beta-Tl4CrI6: calculated and measured properties

Volume. Calculations give 36.16 Å³/atom with r2SCAN+U+rVV10. Experiment gives 35.57 Å³/atom (diffraction).